DFT results

crystal & space group & case & experimental value & theory & ionization potential [eV] \\
\hline
wurtzite cadmium selenide & P63mc, #186 & (10-10) surface, thickness t = 14.9 Å & CdSe (P63mc): ionisation energy = 6.62 eV (photoemission) & PBEsol & 5.67 \\